{"formula": "WSi2 (tungsten disilicide)", "sg": "Fddd, No. 70", "xc": "SevenNet-l3i5 (machine-learned potential)", "remark": "doubtful: it relaxed to a cell whose proportions differ from the given one's by over 8%", "average volume per atom [Å^3/atom]": 13.9, "experiment": "WSi2 (I4/mmm): volume 13.48 Å³/atom (diffraction)"}
{"formula": "Ru3PdAl4", "sg": "Pmmm, No. 47", "xc": "PBEsol", "average volume per atom [Å^3/atom]": 13.3}
{"formula": "BeTe", "sg": "P42/mnm", "xc": "r2SCAN", "average volume per atom [Å^3/atom]": 23.8}
{"formula": "Sn", "sg": "Cmcm", "xc": "r2SCAN", "average volume per atom [Å^3/atom]": 38.1, "experiment": "Sn (I41/amd): volume 27.05 Å³/atom (diffraction)"}
{"formula": "Ga2Al4N5P", "sg": "P3m1", "case": "+0.75% biaxial strain in the (11-20) plane", "xc": "PET-OMat-S (machine-learned potential)", "average volume per atom [Å^3/atom]": 12.4}
{"formula": "Sr2PtO4", "sg": "Cmmm", "xc": "r²SCAN+D3(BJ)-ATM", "average volume per atom [Å^3/atom]": 16.7}
{"formula": "NaLiH4O2BrI", "sg": "Pm", "case": "at 2 GPa", "xc": "PBEsol+D3(BJ)", "average volume per atom [Å^3/atom]": 13.3}
{"formula": "In2Ga3P2As3", "sg": "Imm2, No. 44", "xc": "PET-MAD-S 1.6 (machine-learned potential)", "average volume per atom [Å^3/atom]": 23.9}